DFT results

DFT-HSE06 predicts that trigonal CdPbTeO6 (P312) (remark: without LO-TO splitting) has a maximum zone-center phonon frequency (no LO-TO splitting) of 695 cm^-1.
DFT-PBEsol predicts that trigonal BaMgAg2Al2 (P-3m1) (remark: without LO-TO splitting) has a maximum zone-center phonon frequency (no LO-TO splitting) of 269 cm^-1.
DFT-r2SCAN gives tetragonal NaHgSbTe4 (I-4) (remark: without LO-TO splitting) a maximum zone-center phonon frequency (no LO-TO splitting) of 196 cm^-1.
PET-OMat-S (machine-learned potential) predicts that tetragonal Sc2NiAg (P4/mmm) (remark: without LO-TO splitting) has a maximum zone-center phonon frequency (no LO-TO splitting) of 236 cm^-1.
MACE-MPA-0 (machine-learned potential) predicts that orthorhombic BaScAuTe3 (Cmcm) (remark: without LO-TO splitting) has a maximum zone-center phonon frequency (no LO-TO splitting) of 182 cm^-1.
HSE12 gives cubic CoCu7 (Fm-3m) (remark: not the ground state; doubtful; without LO-TO splitting) a maximum zone-center phonon frequency (no LO-TO splitting) of 246 cm^-1.
r2SCAN+D3(BJ) gives monoclinic AgAuS2 (C2/m) (+2% [100] uniaxial strain, lateral dimensions fixed) (remark: without LO-TO splitting) a maximum zone-center phonon frequency (no LO-TO splitting) of 329 cm^-1.
DFT-PBEsol gives rhombohedral CaLa2ZrO6 (R-3) (remark: without LO-TO splitting) a maximum zone-center phonon frequency (no LO-TO splitting) of 663 cm^-1.
DFT-PBEsol gives tetragonal Mg6CdZnTe8 (P4/mmm) (remark: without LO-TO splitting) a maximum zone-center phonon frequency (no LO-TO splitting) of 199 cm^-1.
SevenNet-0 (machine-learned potential) predicts that ScNi2Si2 (I4/mmm) (remark: without LO-TO splitting) has a maximum zone-center phonon frequency (no LO-TO splitting) of 480 cm^-1.
DFT-PBEsol predicts that hexagonal RuNi2Cu (P-6m2) (biaxial ε∥ = +1%, (11-20) plane) (remark: without LO-TO splitting) has a maximum zone-center phonon frequency (no LO-TO splitting) of 276 cm^-1.
r2SCAN+D3(BJ) gives monoclinic MgSnO3 (P21/m) (cell parameters taken from MgGeO3) (remark: without LO-TO splitting) a maximum zone-center phonon frequency (no LO-TO splitting) of 839 cm^-1.
In the lab, unstrained Ga2S3 (Cc) shows a highest zone-centre phonon of 407 cm⁻¹ (powder, Raman scattering). DFT-PBEsol predicts that orthorhombic Ga2S3 (Imm2) (biaxial ε∥ = +0.5%, (001) plane) (remark: without LO-TO splitting) has a maximum zone-center phonon frequency (no LO-TO splitting) of 393 cm^-1.
DFT-r2SCAN predicts that monoclinic KNaTeBr4Cl2 (C2) (remark: without LO-TO splitting) has a maximum zone-center phonon frequency (no LO-TO splitting) of 246 cm^-1.
PET-OMAD-S (machine-learned potential) predicts that triclinic Cs2Na2HfSe3S (P1) (remark: without LO-TO splitting) has a maximum zone-center phonon frequency (no LO-TO splitting) of 364 cm^-1.
DFT-r2SCAN gives Hf2N2Se (P63/mmc) (+1.5% biaxial strain in the (0001) plane) (remark: without LO-TO splitting) a maximum zone-center phonon frequency (no LO-TO splitting) of 658 cm^-1.